Computed values

formula, space group, case, functional, remark, electron affinity [eV], measured
Ir2SbAsS2, P21, "(001) surface, 5.9 Å film", HSE06@PBE, -, 4.38, -
tetragonal GeO2(110) surface, -, film thickness 9.4 Å, HSE06@PBE, -, 5.97, -
wurtzite InSb, P63mc, "(11-20) surface, 9.2 Å film", GGA-PBE, -, 3.70, "InSb (zincblende, F-43m): electron affinity 4.72 eV (300 K)"
ZrSiC2(11-20) surface, R3m, film thickness 9.9 Å, GGA-PBEsol, -, 2.91, -
GeSnSTe(11-20) surface, R3m, film thickness 8.3 Å, GGA-PBE, -, 3.91, -
CdMnBr3Cl, -, 2D form, GGA-PBEsol, -, 4.39, -
beta-Cu2HgI4(101) surface, -, film thickness 16.7 Å, DFT-LDA, -, 4.81, -
gamma-GaSe, R3m, "2D form, 3-layer", r2SCAN+D3(BJ), -, 3.72, GaSe (phase not stated): electron affinity 3.35 eV
alpha-GeSe, Pnma, "2D form, 1L", HSE06@PBE, -, 3.14, GeSe (Pnma): electron affinity 4.27 eV (ionisation energy less the band gap)
KF, -, "film, in (110) orientation,, thickness t ≈ 11 Å", GGA-PBEsol, -, 0.83, -
InGa2PSb2(100) surface, I-4m2, film thickness 4.3 Å, HSE, -, 3.85, -
BiSbSe3, -, 2D form, GGA-PBEsol, doubtful, 5.07, -
Ge2MoCrTe6, R3, "2D form, 1L", PBE+D3(BJ), -, 4.82, -
3C-SiC(110) surface, -, 9.3-Å-thick slab passivated with hydrogen, DFT-LDA, -, 3.27, -
B4N3P(11-20) surface, P3m1, film thickness 5.4 Å, r²SCAN, -, 3.98, -
Be3ZnO4(110) surface, Amm2, film thickness 6.4 Å, GGA-PBEsol, -, 3.59, -
Na3PS4, I-43m, "(001) surface, 17.3 Å film", PBE+D3, -, 3.47, -
Pd3P2S8, P-3m1, "sheet, 3 layers", optB86b-vdW, -, 4.86, -
Ba3In2O6(101) surface, I4/mmm, film thickness 12.4 Å, rev-vdW-DF2, -, 3.65, -
2H-CuGaO2(11-20) surface, P63/mmc, film thickness 7.4 Å, GGA-PBEsol, -, 4.11, -
Ta2O5(010) surface, Cmmm, film thickness 19.5 Å, RPBE, -, 4.43, Ta2O5 (phase not stated): electron affinity 3.3 eV
In2O3, Pbcn, "(010) surface, 8.4 Å film", GGA-PBE, -, 5.94, In2O3 (Ia-3): electron affinity 4.45 eV
GaAl2P3, P3m1, "(11-20) surface, 3.9 Å film", GGA-PBEsol, -, 3.85, -
C2Si, P3m1, "(11-20) surface, 8.8 Å film", WC, -, 4.86, -
ilmenite-type MgGeO3, R-3, "(10-11) surface, 8.2 Å film", RPBE, -, 3.83, -
ZnTe, F-43m, "(110) surface, 8.7 Å film", PBE+D3, -, 3.35, ZnTe (F-43m): electron affinity 3.5 eV (300 K)
HfSSe, P3m1, "2D form, 1L", PBE+D3(BJ), -, 5.00, -
ordered CdSe0.5Te0.5(100) surface, Pmn21, film thickness 8.9 Å, GGA-PBEsol, -, 4.02, -
InAl2P3(11-20) surface, P3m1, film thickness 4.0 Å, GGA-PBEsol, -, 3.80, -
MgHg2STe2(11-20) surface, P3m1, film thickness 6.7 Å, HSE, -, 4.01, -
CsI, -, "film, in (001) orientation,, thickness ~8 Å, K replacing the outermost Cs atoms", HSE03, -, 1.77, -
LaY3O6(010) surface, Cm, film thickness 5.5 Å, GGA-PBEsol, -, 1.45, -